First-principles data

Compound  Symmetry  Method  Remark  Calculated band gap [eV]  observed
BaFeOsO6  P312  HSE06  -  1.18  -
Tl2Ba(CO3)2  R-3m  HSE06  -  4.57  -
HfZr$_{3}$N  Pmn2$_{1}$, no. 31  r2SCAN  -  0.00  -
BaSr$_{2}$TcO$_{6}$  Pc, no. 7  HSE06  -  1.15  -
paraelectric barium monoaluminate  -  GW (G0W0@r2SCAN)  -  6.73  BaAl2O4 (P63): optical gap 6.5 eV (roughly, at 10 K, by ultraviolet excitation spectroscopy, on a powder)
EuGdAlO$_{4}$  I4mm, no. 107  HSE06  -  1.13  -
Fr$_{3}$BrF$_{2}$  Immm, no. 71  r2SCAN+rVV10  -  4.44  -
Zr$_{2}$Pd$_{9}$Te  P4/mmm, no. 123  r2SCAN  -  0.00  -
C$_{8}$H$_{10}$O$_{3}$  P2$_{1}$, no. 4  r2SCAN+rVV10  -  2.47  -
CuSbTe$_{2}$ (copper antimony ditelluride)  R$\bar{3}$m, no. 166  r2SCAN+rVV10  -  0.00  -
Cs2La2ZrSe6  C2/m  HSE06  -  2.52  -
(NH4)4P2O7  C2/c  HSE06  -  6.55  -
Rb$_{3}$HoAc$_{2}$Te$_{6}$  C2/m, no. 12  r2SCAN+rVV10  4f levels left out  2.01  -
TaMo$_{4}$  I4/mmm, no. 139  r2SCAN  -  0.00  -
Y4Se3  R-3m  HSE06  -  0.00  -
NaLi$_{2}$BO$_{3}$  P2$_{1}$/c, no. 14  HSE06  -  5.90  -
C$_{30}$H$_{38}$N$_{6}$O$_{4}$  P$\bar{1}$, no. 2  HSE06  -  3.80  -
fülöppite Pb$_{3}$Sb$_{8}$S$_{15}$  -  HSE06  -  2.19  band gap 1.6 eV (fülöppite)
CaIr$_{2}$O$_{6}$  Pnma, no. 62  HSE06  -  0.88  -
TlC$_{3}$H$_{2}$S  P$\bar{1}$, no. 2  HSE06  -  2.37  -
half-Heusler MgCuBi  -  HSE06  -  0.00  -
C$_{12}$H$_{25}$NO$_{13}$  P1, no. 1  r2SCAN+rVV10  -  5.01  -
CuNi$_{2}$Mn$_{3}$(PO$_{4}$)$_{6}$  P1, no. 1  r2SCAN+U  -  0.49  -
β-indium monoselenide  P6$_{3}$/mmc, no. 194  HSE06  -  1.20  band gap 1.34 eV (as the energy of the lowest free exciton, at 17 K, by optical absorption, on a single crystal)
Rb2SeS  Cmcm  HSE06  -  2.04  -
ordered Ba$_{0.75}$Ca$_{0.25}$Te  P2/c, no. 13  HSE06  -  2.26  -
GdGaO3  R-3c  HSE06  -  5.84  -
Ba2Fe3HP6O22  P-1  r2SCAN+U  -  2.86  -
AcCrUO6  P-31c  r2SCAN+U  -  1.67  -
CaLa$_{5}$Ir$_{4}$  C2/m, no. 12  r2SCAN  -  0.00  -
BaCe$_{2}$ZnS$_{5}$  I4/mcm, no. 140  HSE06  -  2.21  -
CaW2O6  C2/m  GW (G0W0@r2SCAN)  -  1.59  -